Computed values

cubic CdS (1 1 0) (F-43m, cubic), 6.2 Å thin film by Stillinger-Weber (force field) → E_surf 0.92 J m-2
Co2NiAl (1 0 0) (I4/mmm, tetragonal), 5.3 Å thin film by DFT (PBEsol) → electron work function 4.72 eV
ordered In0.5Al0.5P (Pmn2_1, orthorhombic) by PBE0@PBE → calculated energy gap 2.72 eV [observed: In0.5Al0.5P (alloy, F-43m): smallest direct gap = 2.61 eV (film, 6e+17 carriers per cm³, p-type cladding layer in laser structure, photoreflectance)]
MoSi3C4 (P3m1, trigonal) by LAK → density of states within about 0.4 eV of the Fermi energy 0.210 states/eV per atom
Cd3S2Se (P3m1, trigonal), arsenic-on-selenium substitution (site 2 of 2), site fraction 1/6 by PBE+D3(BJ) (remark: doubtful: the moment doesn't fit the electron count, so bands are partly filled on this k-mesh) → total magnetization of the cell 0.556 Bohr magnetons, maximum local spin moment 0.264 Bohr magnetons
Ag2CoSn (P4/nmm, tetragonal) by PET-OMat-S (machine-learned potential) → cell volume per atom 17.0 A^3/atom
KCrF3 (C2/m) by DFT (PBE) → cell volume per atom 15.2 A^3/atom [observed: volume = 14.55 Å³/atom (diffraction)]
IrCu6Al (P4/mmm), Ru substituting for Ir, 1 in 4 by DFT (PBE) → a-axis lattice constant 3.734 angstrom, c-axis length 7.202 angstrom, average distance from the dopant site to its 12 nearest neighbors 2.616 angstrom, change in average atomic volume -0.086 %
antifluorite Li2Se (1 1 1) (Fm-3m, cubic), 6.9 Å thin film by SCAN → E_surf 0.35 J m-2
Mo6IrCu (P4/mmm, tetragonal), tungsten-on-molybdenum substitution (next to 4 Ir and 8 Mo), x_W = 16.7% by DFT (PBE) → a-axis lattice constant 3.919 angstrom, c-axis length 7.918 angstrom, average distance from the dopant site to its 12 nearest neighbors 2.799 angstrom, change in average atomic volume 0.333 %
ordered Sr0.625Ca0.375 (I4/mmm, tetragonal) by DFT (PBE) → ρ_calc 2.325 g/cc, average distance from each atom to its closest neighbor 4.127 angstrom, a-axis lattice constant 8.277 angstrom, c-axis length 11.64 angstrom, mean nearest-neighbour (NN) distance of strontium for a coordination number of 12 4.131 angstrom, mean nearest-neighbour (NN) distance of calcium for a coordination number of 12 4.131 angstrom
VNbN2 (1 1 0) (Cmc2_1, orthorhombic), 7.9 Å thin film by PET-OMat-S (machine-learned potential) → E_surf 2.65 J m-2